DFT results

compound  space group  method  result  experiment
PdCs2SeS  Imm2  r²SCAN  bandgap (r2SCAN, SOC not included) 1.19 eV  -
BiTi6N  R-3m  r²SCAN  average volume of titanium atoms by Bader partitioning 14.9 Å^3; average volume of bismuth atoms by Bader partitioning 29.3 Å^3; average volume of nitrogen atoms by Bader partitioning 12.3 Å^3  -
PaBa2RbO5  Immm  r²SCAN  n(Rb 4p) per atom summed over filled states 6.0; mean energy of the filled rubidium 4p states measured from the valence band edge -10.48 eV; n(Ba 5p) per atom summed over filled states 5.9; mean energy of the filled barium 5p states measured from the valence band edge -11.00 eV; n(Pa 6d) per atom summed over filled states 1.8; mean energy of the filled protactinium 6d states measured from the valence band edge -2.67 eV  -
TaCrMn2O6  R3  r2SCAN+U  bulk modulus B 200 GPa  -
NdOF (neodymium oxyfluoride)  Pnma  r²SCAN  bulk modulus B 130 GPa  -
MgRh5In4  P4/mmm  r²SCAN  interband contribution to ε2 at 3 eV 10; interband contribution to ε2 at 5 eV 10  -
cubic TcSrO3  -  r²SCAN  Néel temperature TN 913 K; mean-field estimate of the ordering temperature 1220 K; Weiss constant θ -1100 K; total magnon bandwidth W_mag 256 meV; maximum magnon velocity 89 km/s  Néel temperature 1023 K
FeMg14SrO16  Pmmm  r2SCAN+U  electric field gradient Vzz at Sr -13.4 ×10²¹ V/m²; Sr-site field-gradient asymmetry parameter 0.01; absolute value of eQV_zz/h at the strontium nucleus 99.1 MHz; frequency of the uppermost Sr NQR line 16.5 MHz; electric field gradient Vzz at Fe 9.65 ×10²¹ V/m²; Fe-site field-gradient asymmetry parameter 0.33  -
ZnRh2Ge  Fm-3m  r²SCAN  unscreened Drude ħω_p 5.16 eV; ħω of the lowest plasmon 19.45 eV; solar absorptance of an opaque sample 47 %; VLT (10 nm film) 23 %; average interband ε₂ between 800 and 2500 nm 19  -
Li3FeVP2O8F2  P-1  r2SCAN+U  E_hull 29 meV/atom; mass density 3.33 g/cm³  -
SnNi4Y  Cmmm  r²SCAN  ρλ along the worst axis 12.1 ×10⁻¹⁶ Ω m²  -
ZnSnO3 (zinc metastannate)  Pnma  r2SCAN + SOC  r2SCAN+SOC band gap 2.03 eV  ZnSnO3 (R-3): band gap 3.7 eV (powder, optical absorption)